{"formula": "SnSiC2", "sg": "P63mc", "case": "+0.75% uniaxial strain along [11-20]", "xc": "LDA", "electron effective mass m* [m_0]": 0.36}
{"formula": "Mg1 N4 Si2 Zn1", "sg": "P2₁", "xc": "GLLB-SC", "electron effective mass m* [m_0]": 0.36}
{"formula": "cubic SrF2", "sg": "Fm-3m", "xc": "rev-vdW-DF2", "electron effective mass m* [m_0]": 0.51}
{"formula": "B4 N3 P1", "sg": "Cm", "case": "+1.5% biaxial strain in the (001) plane, other dimensions held", "xc": "optB88-vdW", "electron effective mass m* [m_0]": 0.46}
{"formula": "S3 Se5 Sn4", "sg": "Cm", "case": "-1% biaxial strain in the (100) plane", "xc": "PBEsol+D3(BJ)", "remark": "doubtful", "electron effective mass m* [m_0]": 0.33}
{"formula": "tin diiodide", "case": "2D form, on the lattice of GeI2", "xc": "MS2", "electron effective mass m* [m_0]": 0.27}
{"formula": "tungsten(VI) dichloride dioxide", "sg": "Pmc2₁", "case": "-3% uniaxial strain along [100]", "xc": "PBEsol", "remark": "doubtful", "electron effective mass m* [m_0]": 0.67}
{"formula": "Li2 Nb1 O6 Ta1", "sg": "R3", "case": "+1.5% uniaxial strain along [1-100]", "xc": "PBE", "electron effective mass m* [m_0]": 1.04}
{"formula": "Al4 As1 P3", "sg": "I4̄2m", "case": "-0.5% biaxial strain in the (001) plane", "xc": "PBEsol", "electron effective mass m* [m_0]": 0.30}
{"formula": "As1 B2 In1 Sb2", "sg": "Imm2", "xc": "RPBE", "remark": "doubtful", "electron effective mass m* [m_0]": 0.16}
{"formula": "cubic LAO", "sg": "Pm3̄m", "xc": "PBE", "electron effective mass m* [m_0]": 0.59}
{"formula": "Ge3 Hf3 N8", "sg": "P6̄", "xc": "PBE", "electron effective mass m* [m_0]": 0.33}
{"formula": "monoclinic soda ash", "case": "+3% biaxial strain in the (001) plane", "xc": "PBEsol", "electron effective mass m* [m_0]": 0.61}
{"formula": "Se7 Te1 Zn8", "sg": "R3m", "case": "+1.5% uniaxial strain along [0001], other dimensions held", "xc": "PBEsol", "remark": "doubtful: the gap is so narrow that the bands may be inverted", "electron effective mass m* [m_0]": 0.08}
{"formula": "hexagonal LiO", "sg": "P63/mmc", "case": "+1% uniaxial strain along [11-20]", "xc": "PBEsol", "electron effective mass m* [m_0]": 0.90}
{"formula": "S7 Se1 W4", "sg": "P3m1", "xc": "GFN1-xTB (tight binding)", "remark": "doubtful: it relaxed to a cell whose proportions differ from the given one's by over 8%", "electron effective mass m* [m_0]": 0.60}
{"formula": "BeBrCl", "sg": "Pbam", "case": "-2% uniaxial strain along [001]", "xc": "r2SCAN+rVV10", "electron effective mass m* [m_0]": 0.55}
{"formula": "C1 Ca1 F1 K1 O3", "sg": "P6̄m2", "xc": "vdW-DF-cx", "electron effective mass m* [m_0]": 0.60}
{"formula": "Cs1 Na1 Nb2 O6", "sg": "P4/mmm", "xc": "PBE", "remark": "doubtful", "electron effective mass m* [m_0]": 0.40}
{"formula": "monoclinic InGaO₃", "sg": "C2/m", "case": "-0.8% biaxial strain in the (001) plane", "xc": "LDA", "electron effective mass m* [m_0]": 0.20}
{"formula": "2H-zinc sulphide", "xc": "r2SCAN", "electron effective mass m* [m_0]": 0.20, "observed": "electron mass = 0.28 m_e (experimental value quoted from Madelung's 1992 compilation)"}
{"formula": "Cd1 Ge1 H2 O4", "sg": "Pm", "xc": "PBEsol", "electron effective mass m* [m_0]": 0.25}
{"formula": "Ba2 O16 Zr7", "sg": "R3̄", "xc": "PBE", "remark": "doubtful", "electron effective mass m* [m_0]": 1.82}
{"formula": "Sn5MgO6", "sg": "P4mm", "case": "+1.6% biaxial strain in the (001) plane, other dimensions held", "xc": "r2SCAN+D3(BJ)", "electron effective mass m* [m_0]": 0.39}